Calculated properties

1. Sr5Ge2N6 (C2/c), antisite nitrogen on the germanium sublattice, in equilibrium with the phases into which the crystal would decompose: r2SCAN with HSE06 band edges defect formation energy ΔHD,q (q = +1, EF = EV) 1.47 eV, defect formation energy ΔHD,q (q = -1, EF = EV) 5.08 eV, defect formation energy ΔHD,q (q = -2, EF = EV) 7.79 eV
2. 4H-SiC (P63mc), vacancy of Si next to a vacancy of Si: HSE06 (remark: v_Si–v_Si(-1) can rearrange into a lower defect; v_Si–v_Si(-2) can rearrange into a lower defect; the host may rearrange around v_Si–v_Si(-1)) ε(−/2−) − Ev 2.11 eV, Ec − ε(−/2−) 1.03 eV
3. SrGeWO6 (P312), (11-20) slab, terminated by a half-occupied layer of O over a half-occupied layer of O and O: r²SCAN specific surface energy 0.97 J m⁻²
4. Au2Ba (P6/mmm), isolated Al solute atom: r²SCAN (remark: it replaces Au) solution enthalpy at the solid solubility limit 0.36 eV, solute misfit volume -2.0 Å³ per solute atom
5. rutile TiO2 (P42/mnm), vacancy–niobium defect pair (V_Ti–Nb_Ti): HSE06 (remark: sensitive to the host's soft mode; the host may rearrange around Nb_Ti–v_Ti(+1)) ε(+/3−) − Ev 1.02 eV, Ec − ε(+/3−) 2.36 eV
6. wurtz-stannite CdCu2SiSe4, antisite silicon on the copper sublattice: r2SCAN with HSE06 band edges (remark: further charges may be stable) unpaired-electron count n_unp at a net charge of +3 0.00, unpaired-electron count n_unp at a net charge of +1 0.00, unpaired-electron count n_unp at a net charge of 0 1
7. chalcopyrite CdSiAs2: r²SCAN E above hull 0.0 meV/atom, E_coh 3.07 eV atom⁻¹, density 5.03 g/cm³ [experimental value: density = 5.12 g/cm³ (chalcopyrite, X-ray density, X-ray diffraction)]
8. Mn23C6 (Fm-3m), isolated Al solute atom: r²SCAN (remark: it replaces Mn) solution enthalpy at the solid solubility limit -0.12 eV, solute misfit volume 2.1 Å³ per solute atom
9. 2H-WSe2, cobalt interstitial: HSE06 ε(+/0) − Ev 1.25 eV, donor ionization energy (+/0) 0.27 eV
10. ordered CdTe0.75Se0.25 (Pmm2), (001) slab, terminated by a half-occupied layer of Cd over 2 Te, from the bulk band edges: r2SCAN+rVV10 electron affinity 4.30 eV
11. C10H8CoN6O4S2 (P-1): r2SCAN+rVV10 atomic volume 10.9 Å3/atom [experimental value: volume = 11.43 Å³/atom (293 K, diffraction)]
12. Au2BaO4 (I41/a), vacancy on the gold sublattice: r2SCAN with HSE06 band edges unpaired-electron count n_unp at a net charge of +1 0.00, unpaired-electron count n_unp at a net charge of 0 1, unpaired-electron count n_unp at a net charge of -1 0.00, unpaired-electron count n_unp at a net charge of -2 1, unpaired-electron count n_unp at a net charge of -3 0.00
13. NbAg3Se2S2 (Cmm2), antisite silver on the niobium sublattice: r2SCAN+rVV10 with HSE06 band edges (remark: further charges may be stable) ε(2−/3−) − Ev 1.86 eV, Ec − ε(2−/3−) 0.42 eV
14. Cd2SnSiAs4 (I-4), (110) surface, ending in As over CdSn, from the bulk band edges: r2SCAN+rVV10 electron affinity 4.54 eV
15. Bi2ErO4Cl (P4/mmm), erbium-site magnesium: r2SCAN with HSE06 band edges photoluminescence linewidth at room temperature for recombination of a conduction-band electron with the defect in charge state 0 0.56 eV
16. Ga4PdRhSr2 (Amm2), (100) slab, terminated by Ga over SrPd: r²SCAN work function Φ 3.88 eV
17. α-quartz SiO2 (P3221), hydrogen–fluorine defect pair (H_i–F_O): HSE06 (remark: shallow levels aren't counted) upper limit of the stable charge-state range 2 e, most negative thermodynamically stable charge state -2 e
18. Sn2ZnCdCu4S8 (P-42m), (110) slab, terminated by Cu4S4 over CdZnSn2S4, from the bulk band edges: HSE06 electron affinity 5.12 eV
19. Ga0.889Al0.111Sb (F-43m), random alloy: HSE06 calculated band-gap energy 1.01 eV
20. Zr2Si0.75Rh0.25 (I4/mcm), substitutionally disordered alloy: r²SCAN formation energy -0.74 eV atom⁻¹
21. cristobalite-type BPO4 (I-4), oxygen-site fluorine, in the growth that favours it most: r2SCAN with HSE06 band edges defect formation energy ΔHD,q (q = +1, EF = EV) -3.16 eV, defect formation energy ΔHD,q (q = 0, EF = EV) 2.50 eV, defect formation energy ΔHD,q (q = -1, EF = EV) 7.75 eV
22. Cu4Si (I4/m), (121) slab, terminated by Cu4Si over Cu4Si: r²SCAN specific surface energy 1.33 J m⁻²
23. wurtzite-stannite ZnCu2SiSe4, antisite silicon on the zinc sublattice: HSE06 (remark: further charges may be stable) ε(2+/+) − Ev 0.54 eV, Ec − ε(2+/+) 1.20 eV, ε(+/0) − Ev 0.71 eV, donor ionization energy (+/0) 1.04 eV
24. Sr4CN4 (Pnma), (100) slab, terminated by Sr over N, N and Sr, from the bulk band edges: r²SCAN (remark: The ionisation energy lies outside the usual range, so it may be wrong) E_vac − E_VBM 1.67 eV